Simulation summary

Q: What does GW (G0W0@HSE06) give for MgZnGeSe4 (space group I-4, no. 82)?
A: The calculated electronic band gap is 3.04 eV.

Q: What does HISS give for MgCd2S3 (space group P3m1) (-3% biaxial strain in the (0001) plane, other dimensions held)?
A: The calculated electronic band gap is 3.05 eV.

Task: estimate the rSCAN result for SnPtO4 (space group I41md, no. 109).
Answer: calculated electronic band gap 1.24 eV

Q: What does HSE06 hybrid DFT give for cubic aluminum monophosphide (biaxial ε∥ = -2.4%, (111) plane)?
A: The calculated electronic band gap is 2.12 eV.
Experimentally, unstrained AlP (F-43m) has a band gap of 2.45 eV (300 K, indirect absorption edge).

Task: estimate the r2SCAN meta-GGA result for orthorhombic tungsten monophosphide (+1% uniaxial strain parallel to [100]).
Answer: calculated electronic band gap 0.00 eV
Experimentally, unstrained WP (B31, Pnma) has a band gap of 0 eV (a metal, no gap).

Task: estimate the MN12-SX result for MgScPt (space group Cmcm, no. 63) (biaxial ε∥ = -1.5%, (001) plane).
Answer: calculated electronic band gap 0.00 eV

Q: What does DFT (PBEsol) give for Cu10AgAu (space group C2/m, no. 12)?
A: The calculated electronic band gap is 0.00 eV.

Q: What does DFT (PBEsol) give for CdInPSe (space group R3m, no. 160) (-4.5% strain along the [0001] axis, no transverse cell relaxation)?
A: The calculated electronic band gap is 0.47 eV.